First-principles data

crystal  space group  system  measured  functional  remark  highest zone-center phonon frequency [cm⁻¹]
AlB$_{3}$N$_{2}$As$_{2}$  No. 25  -  -  rVV10  without LO-TO splitting  1339
strontium hafnium titanium oxide (Sr$_{2}$HfTiO$_{6}$)  No. 25  -  -  SevenNet-l3i5 (machine-learned potential)  without LO-TO splitting  741
CsCl-type CsBr  Pm-3m  -  highest zone-centre phonon 76.39 cm⁻¹ (measured phonon dispersion)  DFT (LDA)  without LO-TO splitting  87
tetragonal diplatinum silicide  -  biaxially strained by +3.6% in the (110) plane  -  MACE-MPA-0 (machine-learned potential)  doubtful; without LO-TO splitting  286
AgCuIn$_{4}$ intermetallic  No. 97  uniaxial strain ε = +1% along [001]  -  PET-MAD-S 1.6 (machine-learned potential)  without LO-TO splitting  167
GeSSe  -  sheet  -  DFT (PBE)  without LO-TO splitting  353
B2 TiRu  -  uniaxial strain ε = +3% along [001]  -  DFT (LDA)  without LO-TO splitting  223
tantalum niobium carbide (TaNb$_{2}$C$_{3}$)  No. 71  biaxially strained by +1% in the (001) plane  -  DFT (LDA)  without LO-TO splitting  651
InBNSb  No. 187  -  -  PBE+D3(BJ)  without LO-TO splitting  775
beta-plumbic oxide  -  -  highest zone-centre phonon 653 cm⁻¹ (Raman)  DFT (PBEsol)  without LO-TO splitting  624
cadmium mercury telluride (CdHgTe$_{2}$)  No. 115  uniaxial strain ε = -1% along [100]  -  DFT (PBEsol)  without LO-TO splitting  148
Cs2PdI6  I4/mmm  +1% equibiaxial strain in (001), other strain components zero  -  MACE-MPA-0 (machine-learned potential)  without LO-TO splitting  195
TaSi$_{4}$Ge$_{5}$  No. 8  -  -  PET-OMat-S (machine-learned potential)  without LO-TO splitting  454
TiGe$_{3}$O$_{8}$  No. 12  -  -  DFT (PBE)  without LO-TO splitting  776
Mg2HfZrO6  Fm-3m  -  -  DFT (PBEsol)  without LO-TO splitting  920
LaMnGa$_{2}$ intermetallic  No. 123  -  -  MACE-MPA-0 (machine-learned potential)  without LO-TO splitting  168